DFT results

## Fe2CoCuN (space group P4/mmm, No. 123)
r2SCAN meta-GGA results
cell volume per atom: 10.7 A^3/atom

## CsSb2S4 (space group P-1)
r2SCAN meta-GGA results
r2SCAN gap without SOC: 1.47 eV
lab value: optical gap = 2.05 eV (at an unstated temperature)

## Ra2UO4 (space group Pbam, No. 55)
r²SCAN+U results
conduction-band density-of-states effective mass: 0.53 m0
N_c at 300 K: 9.8e+18 per cm³
splitting between the lowest CB and the next like-spin CB: 0.36 eV
hole mass: 7.4 m0
valence band DOS mass: 9.0 m0
effective density of states in the valence band at 300 K: 6.8e+20 per cm³

## TaBr4F6 (space group P21/c, No. 14)
r²SCAN+rVV10 results
magnetic moment per atom: 0.09 μB per atom